Computed values

Within PET-MAD-S 1.6+D3(BJ) (machine-learned potential), LaCuO2 [P63/mmc] is found to have an atomic volume of 17.8 Å³ per atom. In experiments on LaCuO2 (R-3m), the volume is 18.10 Å³/atom (diffraction). Within GFN1-xTB (tight binding), rhombohedral Ga$_7$P$_5$As$_2$ [R3m] is found to have an atomic volume of 22.9 Å³ per atom. Within HSE06, tetragonal NbRu$_2$Ni [P4/mmm] is found to have an atomic volume of 13.5 Å³ per atom. hexagonal La$_2$PdCuGe$_2$ [P-6m2] was studied in r²SCAN, where its atomic volume equals 22.7 Å³ per atom. orthorhombic AlB$_2$N$_3$ [Cmc2$_1$] (at 12 GPa) was studied in PET-MAD-S 1.6 (machine-learned potential), where its atomic volume equals 6.9 Å³ per atom. Within PBEsol, cubic Au$_2$S [Pn-3m] is found to have an atomic volume of 24.0 Å³ per atom. Measurements on it find a volume of 21.09 Å³/atom (diffraction). Within r²SCAN, tetragonal Pd$_4$Zn$_2$GaSn [P4/mmm] is found to have an atomic volume of 15.1 Å³ per atom. triclinic CdAlInGeSbAs$_3$ [P1] was studied in HSE06, where its atomic volume equals 26.8 Å³ per atom. rhombohedral Ga$_3$AlPAs$_3$ [R3m] was studied in GFN1-xTB (tight binding), where its atomic volume equals 23.0 Å³ per atom. Within PBEsol, scrutinyite (PbO$_2$) (under uniaxial strain of +0.5% in the [100] direction) is found to have an atomic volume of 13.7 Å³ per atom. Measurements on unstrained PbO2 (Pbcn) find a volume of 13.49 Å³/atom (diffraction). Within LDA, tetragonal MgGeAs$_2$ [I-42d] is found to have an atomic volume of 24.0 Å³ per atom. Within PBEsol, rhombohedral Al$_2$ScGaN$_4$ [R3m] is found to have an atomic volume of 9.3 Å³ per atom. Within PET-OMat-S (machine-learned potential), GaAlN2 [P3m1] is found to have an atomic volume of 11.2 Å³ per atom. Mg2AsI [R3m] was studied in r²SCAN, where its atomic volume equals 27.4 Å³ per atom. Within r2SCAN+rVV10, rhombohedral PtNi [R-3m] (-1% (11-20) biaxial strain) is found to have an atomic volume of 13.1 Å³ per atom. Within PBEsol, wurtzite MgSe [P63mc] (+1% biaxial strain in the (0001) plane) is found to have an atomic volume of 26.4 Å³ per atom. Ca10CuAg [I4/mmm] (-1.2% biaxial strain in the (110) plane) was studied in LDA, where its atomic volume equals 32.7 Å³ per atom. Within PET-OMat-S (machine-learned potential), monoclinic Cu$_{10}$SnGe [C2/m] (at 6 GPa) is found to have an atomic volume of 12.5 Å³ per atom. orthorhombic Mg$_3$ZnO$_4$ [Pmmm] (under uniaxial strain of -1% in the [010] direction) was studied in PBEsol, where its atomic volume equals 9.4 Å³ per atom. SrPbCl4 [R-3m] (2 + 2 superlattice) was studied in PET-OMat-S (machine-learned potential), where its atomic volume equals 29.2 Å³ per atom. Mg3CdGe8 [R-3m] was studied in AM05, where its atomic volume equals 21.2 Å³ per atom. tetragonal MgLaPd$_2$Al [I-4m2] was studied in HSEsol, where its atomic volume equals 20.1 Å³ per atom. Within rev-vdW-DF2, orthorhombic SnSSe [Pmn2$_1$] is found to have an atomic volume of 25.2 Å³ per atom. orthorhombic Ge$_2$Sb$_2$O [Cmc2$_1$] was studied in optB86b-vdW (remark: doubtful: it relaxed to a cell whose proportions differ from the given one's by over 8%), where its atomic volume equals 23.9 Å³ per atom. triclinic NBrCl [P-1] (+2.4% (100) biaxial strain) was studied in r2SCAN+D3(BJ), where its atomic volume equals 28.1 Å³ per atom. Within OFR2, Cu2HgSiSe4 [I-42m] is found to have an atomic volume of 22.2 Å³ per atom. Within AM05, tetragonal RhIn$_2$ [I4/mcm] is found to have an atomic volume of 19.7 Å³ per atom. Within r²SCAN, monoclinic Sc$_2$Te$_2$Se [Cc] is found to have an atomic volume of 28.4 Å³ per atom. Within rVV10, rhombohedral Sb$_2$S$_2$Te [R3m] is found to have an atomic volume of 27.8 Å³ per atom. Within AM05, trigonal VSiGe [P3$_2$12] is found to have an atomic volume of 13.3 Å³ per atom. Within r²SCAN, hexagonal Hf$_2$CSb [P6$_3$/mmc] is found to have an atomic volume of 17.3 Å³ per atom. Within PBEsol, tetragonal MgHgZn$_2$Se$_4$ [P-4m2] (-1.5% (001) biaxial strain) is found to have an atomic volume of 24.5 Å³ per atom.